## alpha-germanium selenide [Pnma, no. 62]
rev-vdW-DF2 results
average volume per atom: 23.6 A^3/atom
experimental value: volume 22.57 Å³/atom (diffraction)

## cubic tellurium (Te) [Pm-3m, no. 221]
HSE03 results
average volume per atom: 31.7 A^3/atom
experimental value: Te (P3121): volume 33.99 Å³/atom (diffraction)